Computed values

compound & symmetry & system & method & remark & result & experiment \\
\hline
Ga2AlP2Sb & P3m1 & S substituting for P (next to 1 Al and 3 Ga), 1 in 8 & r²SCAN & - & calculated gap between the highest occupied and lowest unoccupied levels 0.000 eV & - \\
(112̄0)-oriented rhombohedral C2 Si1 Ta1 surface & R3m, rhombohedral & t_film = 6.4 Å & PBE & - & electron affinity (EA) 4.06 eV & - \\
SnPtS2Se2 & C2/m & - & PBE+D3(BJ) & - & volume 21.2 Å³ per atom & - \\
double perovskite Ba₂ScNbO₆ & Fm3̄m, cubic & La(Sc), 1/4 substitution & r²SCAN & doubtful & substitution energy 2.28 eV & - \\
cubic silver tetrathioarsenate (Ag₃AsS₄) & P4̄3m, cubic & neutral Agᵢ, 32 atoms per supercell, pure elements as reference & LDA & doubtful: it includes the strain energy of another functional's geometry & energy of formation 0.05 eV & - \\
orthorhombic Ag2 Al1 In1 & Pmm2, orthorhombic & - & LDA (VWN) & - & calculated energy gap 0.00 eV & - \\
IrSbTe & Pca21 & (100) surface, 16.0 Å film & HSE06@PBE & - & calculated smallest valence-to-conduction band gap at the same k-point 0.819 eV & - \\
(111)-oriented Cu3Au-type MnNi₃ surface & - & t_film = 6.1 Å & PBEsol & - & DOS near EF (about ±0.2 eV) 1.290 states/eV per atom; spin polarisation near the Fermi level -35.91 %; largest single-site spin moment (m_max) 3.417 μB & - \\
(110)-oriented tetragonal Ni2 Pt1 surface & I4/mmm, tetragonal & t_film = 3.7 Å & PBEsol & doubtful & magnetization M 0.62 μB per atom & - \\
Zr & - & (0001) film, about 8 Å thick, with Nb for the outermost Zr & PBE & - & average distance from each atom to its closest neighbor 2.807 Å; thickness t measured between outermost atomic centres 5.408 Å; distance from a substituent to the closest unsubstituted atom of the slab 2.704 Å & - \\
(112̄0)-oriented hexagonal Co1 Cu1 surface & P6̄m2, hexagonal & t_film = 8.6 Å & LDA & - & magnetization M 0.77 μB per atom & - \\
orthorhombic Sn2 V1 & Fddd, orthorhombic & - & PBE & - & volume 20.5 Å³ per atom & volume = 20.24 Å³/atom (diffraction) \\
tetragonal Ba2 Bi1 O6 Ta1 & I4/m, tetragonal & neutral v(O) (5-fold site), periodic cell with 30 atoms & BLYP & doubtful & calculated largest energy gap near the Fermi level 1.150 eV & Ba2 Bi1 O6 Ta1 (R-3): band gap = 3.2 eV (film, 40 nm, optical absorption) \\
rhombohedral Os1 Pt4 & R3̄m, rhombohedral & - & PBEsol & - & volume 14.8 Å³ per atom & - \\
Se2S7 & P1 & As substituting for Se (site 2 of 2), 12.5% As & LDA & - & net spin magnetic moment per cell 1 μB; largest single-site spin moment (m_max) 0.211 μB & - \\
tetragonal Hf1 O8 Ti2 Zr1 & I4̄, tetragonal & - & PBE & - & lattice parameter a 4.984 Å; unit-cell edge length c 10.53 Å & - \\
Cs2PO3F & Pnma & - & LDA & doubtful: it includes the strain energy of another functional's geometry & ΔEf -2.69 eV atom⁻¹ & - \\
hexagonal molybdenum monophosphide & - & - & PBE & - & DOS near EF (about ±0.2 eV) 0.384 states/eV per atom; average vF 6.273 10⁵ m/s & - \\
monoclinic Al2 Ga2 Ge1 O8 & C2/m, monoclinic & neutral v(Ga), 26 atoms per supercell, pure elements as reference & PBEsol & - & energy of formation 9.53 eV & - \\
(110)-oriented orthorhombic Ge1 S1 Se1 Sn1 surface & Pmc2₁, orthorhombic & t_film = 11.7 Å & PET-OMat-S (machine-learned potential) & - & specific surface energy 0.12 J/m^2 & - \\
(100)-oriented tetragonal Ba4 Bi1 Sb1 surface & I4mm, tetragonal & t_film = 10.7 Å & PBE & - & specific surface energy 0.32 J/m^2 & - \\
Bi2ScSbSe2Te4 & Pm & sheet, 1 layer & PBE+D3(BJ) & doubtful & VBM depth below vacuum 5.35 eV & - \\
(100)-oriented tetragonal Bi1 Cu1 O1 Te1 surface & P4/nmm, tetragonal & t_film = 8.0 Å & PET-OMAD-S (machine-learned potential) & - & specific surface energy 0.40 J/m^2 & - \\
orthorhombic Ir1 O8 Ru3 & Pmmm, orthorhombic & Cr(Ru) (site 1 of 3), 1/6 substitution & PBE & - & DOS near EF (about ±0.4 eV) 0.688 states/eV per atom; net spin magnetic moment per cell 0.001 μB; largest single-site spin moment (m_max) 0.001 μB & - \\